First-principles data

crystal  symmetry  method  result  measured
MgNb2O6  P42/mnm  HSE06  calculated band gap 3.58 eV  MgNb2O6 (Pbcn): optical gap = 4.2 eV (single crystal, 15 K, optical absorption edge)
triclinic Sr24Hf6O35Se  P1  HSE06  calculated band gap with spin-orbit coupling 4.47 eV  -
tetragonal Ca3Ta2O8  I4_1/a  HSE06  calculated band gap 5.89 eV  -
NaNb8O14  Pbam  r2SCAN  elongation of the equilibrium shape 1.04; flatness of the equilibrium shape 1.12; mean surface energy of the equilibrium shape 1.264 J/m²; formation energy of a 5 nm particle -2.519 eV per atom; sphericity of the equilibrium shape 0.94  -